MACE-MPA-0 (machine-learned potential) run on SnGe (F-43m) finished: volume = 28.5 Å³/atom
LDA run on B2 CoFe (Pm-3m), (110) surface, 10.1 Å film finished: net magnetization = 2.21 μB per atom
rev-vdW-DF2 run on cubic HfBaS3, neutral missing sulfur atom (VS), 40-atom simulation cell finished: computed maximum bandgap in the neighbourhood of the Fermi energy = 0.888 eV, computed E_LUMO − E_HOMO = 0.000 eV
GGA-PBEsol run on ScInN2, (010) film, about 9 Å thick, with Y for the outermost Sc finished: IP = 3.53 eV
rev-vdW-DF2 run on TaMoS2Te2 (P3m1) (remark: doubtful) finished: density of states within about 0.4 eV of the Fermi energy = 0.425 states/eV per atom
GGA-PBEsol run on Cd2HgSeTe2 (P3m1), (11-20) surface, 4.5 Å film finished: surface energy per unit area = 0.20 J/m2
GGA-PBE run on hcp Cu finished: volume = 12.1 Å³/atom [experiment: Cu (Fm-3m): volume 11.49 Å³/atom (180 K, diffraction)]
GGA-PBEsol run on NiCo3Si4 (R3), platinum at the nickel position (PtNi), on 1 of 4 sublattice sites finished: energy of substitution = 0.62 eV
r²SCAN+rVV10 run on In3GaP4 (Cm), (010) surface, 4.1 Å film finished: EA = 3.57 eV
GGA-PBEsol run on Si5C2Ge3 (Imm2), (100) facet, film thickness 5.2 Å finished: density of states within about 0.2 eV of the Fermi energy = 0.279 states/eV per atom
LDA run on Mo3NbS5Se3 (P3m1) finished: density of states within about 0.4 eV of the Fermi energy = 0.199 states/eV per atom
RPBE run on AuCoGeSi (Pmn21), (100) facet, film thickness 7.1 Å finished: workfunction = 4.37 eV
LDA run on SnHfO4 (P-3m1) finished: computed maximum bandgap in the neighbourhood of the Fermi energy = 2.135 eV, computed E_LUMO − E_HOMO = 2.135 eV
HSE06@PBE run on SnGe2SiO8 (C2/m), neutral missing oxygen atom (VO) (next to 2 Ge and 1 Si), 36-atom simulation cell finished: computed maximum bandgap in the neighbourhood of the Fermi energy = 2.992 eV, computed E_LUMO − E_HOMO = 2.992 eV
PET-OMat-S (machine-learned potential) run on VHf2C3 (Immm) finished: VRH shear modulus G = 169.9 GPa, polycrystalline Young's modulus (Hill) = 412.8 GPa, highest phonon frequency at q = 0 for the cell used in the calculation = 685.9 cm⁻¹, enthalpy of mixing ΔH_mix from the Fm-3m end members HfC and VC = 102 meV atom⁻¹, Poisson's ratio (Voigt–Reuss–Hill average) = 0.215, polycrystalline longitudinal sound velocity = 6.589 km/s
PBE0@PBE run on H4AsF (P63mc) finished: computed maximum bandgap in the neighbourhood of the Fermi energy = 6.735 eV, computed E_LUMO − E_HOMO = 6.735 eV